Computed values

* Na3PO4 (No. 121): WC calculated VBM–CBM gap 3.98 eV
* Ta3Mo3Pt2 (R32): PBEsol calculated VBM–CBM gap 0.00 eV
* Rh2Ta (No. 63), biaxially strained by -3.6% in the (010) plane, cell otherwise fixed: LDA calculated VBM–CBM gap 0.00 eV
* Ag3Nb4 (No. 191): HSE06 calculated VBM–CBM gap 0.00 eV
* Au3CuV2Nb4 (No. 38): PBEsol (remark: doubtful: it relaxed to a cell whose proportions differ from the given one's by over 8%) calculated VBM–CBM gap 0.00 eV
* Sr2SnO4 (Cmce): r2SCAN calculated VBM–CBM gap 3.67 eV; vs experiment: optical gap 4.6 eV (roughly, at an unstated temperature, by optical absorption)
* PdRb2TeSe (No. 44): HSE06 calculated VBM–CBM gap 1.43 eV
* Sc2S3 (C2/c): r2SCAN calculated VBM–CBM gap 1.34 eV; vs experiment: Sc2S3 (Fddd): band gap 2.78 eV
* CuNa2CsS2 (No. 139): GW (G0W0 from r2SCAN) calculated VBM–CBM gap 3.68 eV
* α-quartz GeO2, +6.75% shear, axes [1-100] and [11-20]: QSGW calculated VBM–CBM gap 7.78 eV; vs experiment: unstrained GeO2 (hexagonal, quartz type, P3121): band gap 6.6 eV
* AlInCu2O4 (No. 12): HSE06 calculated VBM–CBM gap 2.36 eV
* CdSnSe2 (No. 59): HSE06 calculated VBM–CBM gap 0.52 eV
* MoTiGe (No. 25), in the TiNbGe lattice: PBEsol calculated VBM–CBM gap 0.00 eV
* Ga2SeS2 (No. 8): HSE06 calculated VBM–CBM gap 1.78 eV
* LaPtSn2Si (I4mm): HISS calculated VBM–CBM gap 0.00 eV
* YTlS2 (C2/m): LDA calculated VBM–CBM gap 1.32 eV
* SnZnRb2Te4 (No. 121): r2SCAN calculated VBM–CBM gap 1.08 eV
* Al2AuAgSe4 (No. 82), in the AgAuGa2Se4 lattice: HSE06 calculated VBM–CBM gap 1.64 eV
* MoWGe4 (No. 123): LDA calculated VBM–CBM gap 0.00 eV
* Cs4Sr4AsPBi2 (I4mm): HSE06 calculated VBM–CBM gap 1.49 eV
* RbNbO3 (R3m): r2SCANh calculated VBM–CBM gap 3.80 eV
* CdZnSSe (P63mc): M05-2X calculated VBM–CBM gap 4.54 eV; vs experiment: Cd0.5Zn0.5S0.5Se0.5 (wurtzite, P63mc): band gap 2.45 eV (film, 300 K, optical transmission)
* TiVGe2Si2 (F222): HSE06 calculated VBM–CBM gap 0.00 eV
* α-AlF3 (R-3c): PBEsol calculated VBM–CBM gap 7.78 eV; vs experiment: band gap 11.0 eV (approximate value)